Calculated properties

Formula	Space group	Case	Functional	Remark	Result	experiment
TbCo4P12	Im-3, cubic	-	DFT-PBE	-	lattice parameter along the a axis 7.795 Å	-
PtGe3Se3Te	P4/mmm, tetragonal	-	DFT-r2SCAN	-	calculated band gap Eg 0.00 eV	-
Pd2CoNi	P-6m2	-	DFT-PBEsol	doubtful	DOS within ~0.2 eV of EF 1.342 states/eV per atom; near-EF spin polarization -77.37 %	-
GeBiGaSe4	I-4m2, tetragonal	-	DFT (LDA)	-	lowest Γ-point phonon frequency excluding acoustic modes (imaginary reported as negative) -102.5 cm-1	-
Nb3TaO8	Cmmm	on the lattice of Nb3VO8	DFT-r2SCAN	-	mean distance to the closest neighbouring atom 1.966 Å; ⟨dNN⟩ (Ta site, 6-fold coordination) 1.989 Å	-
ordered Sn0.2Si0.8C	R3m, rhombohedral	ε = +1.6% along [0001], all other strain components zero	MACE-MPA-0 (machine-learned potential)	-	E_strain 3.901 meV/atom; σ (uniaxial, tension positive) 6.601 GPa	-
ordered Hf0.5Zr0.5N	P4/mmm, tetragonal	(001)-plane biaxial strain: -0.8%	PET-MAD-S 1.6 (machine-learned potential)	-	E_strain 2.719 meV/atom; average in-plane stress (σxx + σyy)/2 (tensile > 0) -4.676 GPa	-
xenotime-type LaPO4	-	-	PET-OMAD-S (machine-learned potential)	-	V/N 13.9 A^3/atom	LaPO4 (P21/c): volume = 12.79 Å³/atom (diffraction)
ordered Ga1.5Al0.5O3	Cm, monoclinic	-1.6% strain applied along the [010] axis	DFT-PBE	-	directionally averaged hole effective mass (harmonic mean) 3.382 m0; E_strain 2.463 meV/atom; σ (uniaxial, tension positive) -4.487 GPa	-
ordered Ge0.625Si0.375	P3m1, trigonal	-2.4% strain applied along the [0001] axis	DFT-PBEsol	-	lattice parameter along the a axis 3.961 Å; lattice parameter c 12.62 Å; calculated density 4.331 g/cc; mean distance to the closest neighbouring atom 2.387 Å; minimum first-shell coordination distance d_min of Ge 2.366 Å; first-shell Ge bond distance (max.) 2.441 Å	-
beta-Si3N4	P63/m	+1.6% biaxial strain in the (0001) plane	PBE+D3	-	V/N 10.8 A^3/atom	unstrained Si3N4 (P63/m): volume = 10.39 Å³/atom (200 K, diffraction)
TiNbN2	P-6m2	at 4 GPa	DFT-r2SCAN	-	DOS within ~0.2 eV of EF 0.450 states/eV per atom; ⟨vF⟩ 3.686 10⁵ m/s	-
ordered InP0.25As0.75	Pmm2, orthorhombic	-	GFN1-xTB (tight binding)	without LO-TO splitting	highest phonon wavenumber at q = 0 (without LO–TO splitting) 327 cm-1	-
Co2RuSi	Fm-3m, cubic	in the Co2MnSi lattice	DFT (LDA)	-	mean distance to the closest neighbouring atom 2.387 Å; ⟨dNN⟩ (Ru site, 8-fold coordination) 2.387 Å	-
TiSi3C4	P-4m2, tetragonal	-	DFT-PBEsol	-	V/N 11.0 A^3/atom	-
CuScSn2O6	R3, rhombohedral	-	rigid-ion Morse (force field)	-	V/N 11.6 A^3/atom	-
MgSnN2	P3m1, trigonal	-	DFT-HSE06	-	calculated band gap Eg 0.63 eV	MgSnN2 (alloy, Fm-3m): band gap = 2.3 eV
IrRhAl	Pmmm, orthorhombic	-	AM05	doubtful	DOS within ~0.2 eV of EF 1.034 states/eV per atom	-
Pb4SSeTe2	R3m, rhombohedral	-	DFT (LDA)	-	lattice parameter along the a axis 4.353 Å; lattice parameter c 42.55 Å; calculated density 8.526 g/cc; mean distance to the closest neighbouring atom 3.048 Å; minimum first-shell coordination distance d_min of Se 3.021 Å; first-shell Se bond distance (max.) 3.040 Å	-
ordered In0.25Ga0.75Se	P3m1, trigonal	-	PET-OMAD-S+D3(BJ) (machine-learned potential)	-	elastic constant C44 15.27 GPa	-
VS2	-	freestanding sheet	DFT-r2SCAN	-	DOS within ~0.2 eV of EF 0.311 states/eV per atom; near-EF spin polarization -0.51 %; maximum local spin moment 0.976 Bohr magnetons	-
YSnSbS4	-	freestanding sheet, in the ScSnSbS4 lattice	DFT-r2SCAN	doubtful	ionization potential (IP) 5.45 eV	-
Pb2CdSeTe2	I4mm	+3% biaxial strain in the (001) plane	PW91	doubtful	DOS within ~0.2 eV of EF 0.047 states/eV per atom	-
Si6GeSn5	Cm	-	DFT-PBEsol	-	minimum first-shell coordination distance d_min of Sn 2.569 Å; first-shell Sn bond distance (max.) 2.834 Å	-
MgCaCl4	-	sheet	TPSS	-	EA 2.49 eV	-
AlInGa2S6	R3, rhombohedral	-1.5% strain applied along the [11-20] axis	DFT (LDA)	doubtful	directionally averaged hole effective mass (harmonic mean) 0.567 m0	-
CdI2-type MgI2	-	-	rVV10	without LO-TO splitting	highest phonon wavenumber at q = 0 (without LO–TO splitting) 248 cm-1	-
TiMoS3Se	P3m1, trigonal	-	GFN1-xTB (tight binding)	doubtful: it relaxed to a cell whose proportions differ from the given one's by over 8%	DOS within ~0.4 eV of EF 0.493 states/eV per atom	-
Mn3Se2	P4mm, tetragonal	shear strain of +6.75% between the [100] and [001] directions	DFT-PBEsol	-	magnetic moment 1.17 μB/atom	-
ordered Si0.5Sn0.5	I-4m2, tetragonal	-	SevenNet-l3i5 (machine-learned potential)	-	V/N 22.0 A^3/atom	-
ordered MoS0.5Se1.5	-	freestanding sheet, uniaxially strained in-plane by +1%, normal to a shortest lattice vector	PBE+rVV10L	doubtful	EA 3.83 eV	-
Ga3BSb4	P3m1	-	DFT-PBEsol	-	calculated density 5.727 g/cc; mean distance to the closest neighbouring atom 2.499 Å; lattice parameter along the a axis 4.141 Å; lattice parameter c 13.81 Å; ⟨dNN⟩ (B site, 4-fold coordination) 2.437 Å	-